Si on the As site in tetragonal Ca2ZnNAs in P4/mmm, no. 123 (substituted fraction x = 1/6) was studied in r²SCAN, where its density of electronic states g(E) within roughly 0.4 eV on either side of the Fermi level equals 0.114 states/eV per atom.

Within r2SCAN+rVV10, a neutral missing Rh atom (4-fold site) in tetragonal scandium vanadium rhodium boride Sc2VRh5B2 in P4/mbm, no. 127 (periodic cell with 40 atoms) is found to have a density of electronic states g(E) within roughly 0.4 eV on either side of the Fermi level of 0.430 states/eV per atom, a spin polarisation in the vicinity of the Fermi level of 34.75 %, a net spin magnetization integrated over the cell of 5.438 μ_B and a largest atomic spin magnetic moment of 1.169 μ_B.

Cd on the In site in tetragonal Rh2PtIn intermetallic in P4/mmm, no. 123 (substituted fraction x = 1/8) was studied in r2SCAN+D3(BJ)-ATM+SOC, where its density of electronic states g(E) within roughly 0.4 eV on either side of the Fermi level equals 0.840 states/eV per atom.

A neutral C interstitial in W3Mo5 in Im-3m (32-atom cell) was studied in WC, where its density of electronic states g(E) within roughly 0.4 eV on either side of the Fermi level equals 0.624 states/eV per atom.

A neutral Se vacancy (site 1 of 2) in MnSe in R-3m (24-atom cell) was studied in AM05 (remark: not the ground state), where its density of electronic states g(E) within roughly 0.4 eV on either side of the Fermi level equals 0.840 states/eV per atom, its spin polarisation in the vicinity of the Fermi level equals -11.88 %, its net spin magnetization integrated over the cell equals 44.52 μ_B and its largest atomic spin magnetic moment equals 3.818 μ_B.

Pt on the Co site in tetragonal Ru3CoAl4 intermetallic in P4/mmm, no. 123 (substituted fraction x = 1/4) was studied in optB86b-vdW, where its density of electronic states g(E) within roughly 0.4 eV on either side of the Fermi level equals 0.655 states/eV per atom.

A neutral missing Ag atom (next to 6 Ag and 6 Cu) in rhombohedral Ag7Cu2 intermetallic in R-3, no. 148 (periodic cell with 36 atoms) was studied in GGA-PBEsol (remark: doubtful), where its density of electronic states g(E) within roughly 0.4 eV on either side of the Fermi level equals 0.261 states/eV per atom.

Within GGA-PBEsol, MgLa2FeSe3S3 in R3 is found to have a density of electronic states g(E) within roughly 0.4 eV on either side of the Fermi level of 0.500 states/eV per atom, a spin polarisation in the vicinity of the Fermi level of -59.77 %, a largest atomic spin magnetic moment of 1.467 μ_B and a ΔE_mix vs. R-3 MgLa2FeS6 and R-3 MgLa2FeSe6 of 9.328 meV per atom.

rhombohedral La2Rh3Zn intermetallic in R-3m, no. 166 was studied in GGA-PBEsol, where its density of electronic states g(E) within roughly 0.4 eV on either side of the Fermi level equals 0.490 states/eV per atom.

Ti substituting for Zr in Zr2ZnGa3 in R-3m (1 in 8) was studied in r²SCAN, where its density of electronic states g(E) within roughly 0.4 eV on either side of the Fermi level equals 0.450 states/eV per atom.

Ge on the Sn site (next to 3 S and 3 Te) in trigonal ordered SnS1.5Te0.5 in P3m1, no. 156 (substituted fraction x = 1/8) was studied in r2SCAN+D3(BJ), where its density of electronic states g(E) within roughly 0.4 eV on either side of the Fermi level equals 0.223 states/eV per atom.

A neutral Zn-on-Ti antisite (site 2 of 2) in orthorhombic Ti3Pt2PdZnIn2 in Amm2, no. 38 (periodic cell with 27 atoms) was studied in HSE, where its density of electronic states g(E) within roughly 0.4 eV on either side of the Fermi level equals 0.493 states/eV per atom.

rhombohedral ordered In0.2Ga0.8As0.2Sb0.8 in R3m, no. 160 was studied in HSE12s, where its density of electronic states g(E) within roughly 0.4 eV on either side of the Fermi level equals 0.034 states/eV per atom.

rhombohedral AgCu3Al3 intermetallic in R3m, no. 160 was studied in LDA, where its density of electronic states g(E) within roughly 0.4 eV on either side of the Fermi level equals 0.288 states/eV per atom.

A neutral missing O atom (next to 2 Ru) in orthorhombic ruthenium tungsten oxide RuWO5 in Pmma, no. 51 (periodic cell with 28 atoms) was studied in r²SCAN, where its density of electronic states g(E) within roughly 0.4 eV on either side of the Fermi level equals 0.347 states/eV per atom.

Al substituting for Mo in a sheet of NbMoS4 (under +4% of biaxial strain in its plane, 25% Al) was studied in optB86b-vdW, where its density of electronic states g(E) within roughly 0.4 eV on either side of the Fermi level equals 0.425 states/eV per atom.

Within r²SCAN, hexagonal Ti4GaC2S in P-6m2, no. 187 is found to have a density of electronic states g(E) within roughly 0.4 eV on either side of the Fermi level of 0.325 states/eV per atom.

Within BEEF-vdW, a neutral missing Zr atom in tetragonal Zr4NiCu intermetallic in P4/mcc, no. 124 (periodic cell with 24 atoms) is found to have a density of electronic states g(E) within roughly 0.4 eV on either side of the Fermi level of 1.157 states/eV per atom.

Within BEEF-vdW, Ba substituting for La in SrLaRu2Ge2 in P4mm (1 in 4) is found to have a density of electronic states g(E) within roughly 0.4 eV on either side of the Fermi level of 0.623 states/eV per atom.

A neutral Fe-on-Co antisite (site 1 of 3) in Fe13Co3 in P4/mmm (32-atom cell) was studied in BEEF-vdW, where its density of electronic states g(E) within roughly 0.4 eV on either side of the Fermi level equals 0.763 states/eV per atom, its spin polarisation in the vicinity of the Fermi level equals 13.53 %, its net spin magnetization integrated over the cell equals 73.67 μ_B and its largest atomic spin magnetic moment equals 2.492 μ_B.

orthorhombic ordered Mo0.75W0.25Pt in Fmm2, no. 42 was studied in BLYP, where its density of electronic states g(E) within roughly 0.4 eV on either side of the Fermi level equals 0.681 states/eV per atom.

A neutral missing Rh atom (site 1 of 2) in orthorhombic barium rhodium germanide BaRh3Ge2 in Imma, no. 74 (periodic cell with 36 atoms) was studied in optB88-vdW, where its density of electronic states g(E) within roughly 0.4 eV on either side of the Fermi level equals 0.405 states/eV per atom.

Sr2Mg4InGa3 in P-4m2 was studied in LDA, where its density of electronic states g(E) within roughly 0.4 eV on either side of the Fermi level equals 0.519 states/eV per atom.

cubic platinum palladium boride Pt6Pd2B in Fm-3m, no. 225 was studied in r2SCAN+D3(BJ)-ATM, where its density of electronic states g(E) within roughly 0.4 eV on either side of the Fermi level equals 1.199 states/eV per atom.

Ta on the Ti site (12-fold site) in tetragonal titanium selenide Ti5Se4 in I4/m, no. 87 (substituted fraction x = 1/15) was studied in GGA-PBEsol, where its density of electronic states g(E) within roughly 0.4 eV on either side of the Fermi level equals 0.682 states/eV per atom.

tetragonal nickel indium telluride Ni5InTe in P4/mmm, no. 123 was studied in r2SCAN+SOC, where its density of electronic states g(E) within roughly 0.4 eV on either side of the Fermi level equals 0.593 states/eV per atom.

Mo2Sn3Te10 in C2/m was studied in HSE, where its density of electronic states g(E) within roughly 0.4 eV on either side of the Fermi level equals 0.437 states/eV per atom.

L10 CoPt in P4/mmm, no. 123 was studied in r²SCAN, where its density of electronic states g(E) within roughly 0.4 eV on either side of the Fermi level equals 0.831 states/eV per atom, its spin polarisation in the vicinity of the Fermi level equals -64.53 % and its largest atomic spin magnetic moment equals 2.118 μ_B. Experiment gives CoPt (P4/mmm) an ordered moment of 1.7 μB (for Co, on a powder).

Within BLYP, trigonal Ag3In4Sn intermetallic in P3m1, no. 156 (remark: doubtful) is found to have a density of electronic states g(E) within roughly 0.4 eV on either side of the Fermi level of 0.370 states/eV per atom.

Mn substituting for Rh in MoIr2Rh in Cmcm (1 in 8) was studied in HSE, where its density of electronic states g(E) within roughly 0.4 eV on either side of the Fermi level equals 0.485 states/eV per atom.

Mn on the Ti site in tetragonal TiZnIn2 intermetallic in P4/mmm, no. 123 (dopant: Mn, 12.5%) was studied in GGA-PBEsol, where its density of electronic states g(E) within roughly 0.4 eV on either side of the Fermi level equals 0.434 states/eV per atom, its spin polarisation in the vicinity of the Fermi level equals 6.44 % and its largest atomic spin magnetic moment equals 3.445 μ_B.

Sb substituting for Ge (next to 4 Ir and 2 Pt) in Ir3PtGe4 in Pm (1 in 16) was studied in GGA-PBEsol, where its density of electronic states g(E) within roughly 0.4 eV on either side of the Fermi level equals 0.325 states/eV per atom.